Simulation summary

According to r²SCAN, Pt substituting for Ir in A15 Ti3Ir [Pm-3n] (1 in 8) has a substitution energy of -0.33 eV. At the rev-vdW-DF2 level, a 2D slab of 2H-MoTe2 (4 ML) shows an electron affinity of 4.19 eV. As measured, MoTe2 (P63/mmc) has an electron affinity of 4.14 eV (film, 5.6 nm, UPS valence edge combined with the Tauc gap). At the LDA level, a Ta_Hf center (site 1 of 2) in ordered Hf0.75Zr0.25O2 [P-4m2, No. 115] (16.7% Ta doping) (remark: doubtful: the moment doesn't fit the electron count, so bands are partly filled on this k-mesh) shows a net spin moment of the cell of 0.879 μB and a largest spin moment on one atom of 0.609 μB. According to LDA, the (001) surface of NiSbS [P213] (11.7 Å film) has a work function of 4.87 eV. At the GGA-PBEsol level, the TiMoSi2 (010) surface [P21/m, No. 11] (film thickness 6.0 Å) shows a work function of 4.44 eV. At the PBE+D3(BJ) level, a 2D slab of ordered W0.5Mo0.5Se2 [C2/m, No. 12] (thickness 1 layer) shows a theoretical smallest direct gap of 1.528 eV. Experiment gives bulk W0.5Mo0.5Se2 (alloy, P63/mmc) a smallest direct gap of 1.6 eV (80 K, reflectance). According to SCAN, the Ga2S3 (100) surface [Imm2, No. 44] (film thickness 9.1 Å) has an ionization potential of 6.26 eV. According to HSE06, a 2D slab of ordered In0.5Ga0.5S has a theoretical widest gap near the Fermi level of 2.857 eV and a theoretical gap between filled and empty levels of 2.857 eV. According to GGA-PBE, the (100) surface of WMnAs [P4/nmm] (5.7 Å film) (remark: doubtful) has a surface energy of 1.80 J/m². At the GGA-PBE level, the Nb2W (001) surface [Fmmm, No. 69] (film thickness 6.9 Å) (remark: doubtful: it includes the strain energy of another functional's geometry) shows a surface energy of 2.18 J/m². According to GGA-PBE, a (110) film of LiSi2N3 (about 9 Å thick (on the ordered crystal's own axes), with Ag for the outermost Li) has an electron affinity of 2.78 eV. According to r²SCAN, a N_O center (next to 1 Hf and 1 Ti) in HfGeTi2O8 [P3, No. 143] (4.17% N doping) (remark: doubtful) has a largest spin moment on one atom of 0.592 μB. According to GGA-PBEsol, a S_Sb center in InAlNSb [R3m, No. 160] (substitution level 1/7) has a density of states within about 0.4 eV of the Fermi level of 0.233 states/eV per atom. At the GFN1-xTB (tight binding) level, Be6TeSe5 [Cm, No. 8] shows a bulk modulus of 87 GPa. According to rev-vdW-DF2, a H_i^{0} center in AlB3N4 [Pm, No. 6] (supercell of 32 atoms) has a largest shift of a host atom of 0.143 Å. At the GGA-PBEsol level, the TaTe4 (100) surface [P4/mcc, No. 124] (film thickness 19.9 Å) shows a theoretical band gap of 0.00 eV. In experiments on bulk TaTe4 (P4/mcc), the band gap is 0 eV (metallic, no gap). At the r²SCAN level, HfZrAl [Ima2] shows a density of states within about 0.4 eV of the Fermi level of 0.902 states/eV per atom. According to vdW-DF, an As_S center (next to 3 Ti) in ordered Hf0.5Ti0.5S2 [P-3m1, No. 164] (substitution level 1/16) (remark: doubtful) has a net spin moment of the cell of 0.247 μB and a largest spin moment on one atom of 0.084 μB. According to PET-OMat-S (machine-learned potential), the B1 YBi (110) surface (film thickness 6.6 Å) has a surface energy of 0.94 J/m². At the r²SCAN level, Si substituting for Ge in SnGe [C2/m] (under +4.5% of biaxial strain in the (010) plane, 5.56% Si) shows a density of states within about 0.4 eV of the Fermi level of 0.420 states/eV per atom. At the GGA-PBEsol level, a V_P^{0} center in LiLaSnP2 [Pmmm, No. 47] (pure-element reservoirs, 30-atom supercell) shows a formation energy of 1.14 eV. According to WC, a (10-10)-oriented film of AlAs (film thickness ~14 Å) has an electron affinity of 3.94 eV. According to GGA-PBEsol, NbWTe4 [Pmn21, No. 31] has a density of states within about 0.4 eV of the Fermi level of 0.377 states/eV per atom. According to PBE+D3, a neutral Te vacancy (6-fold site) in a sheet of SnSb2Te4 (28-atom cell) (remark: doubtful) has an electron affinity of 4.12 eV.